Computed values

Crystal, Symmetry, Method, Result, expt.
tetragonal YOF, "P4/nmm, no. 129", PBE0, ΔEf -4.1 eV per atom, "YOF (R-3m): formation enthalpy -1235 kJ/mol (powder, 298 K, oxide melt drop solution calorimetry)"
KNaNi2O4, C2/m, r²SCAN+U, D_calc 4.69 g/cm^3, -
CrBTeO5, P21/m, r²SCAN+U, atomic volume 12 Å3/atom, -
LiAuS2, C2/m, HSE06, computed band gap Eg 0.7 eV, -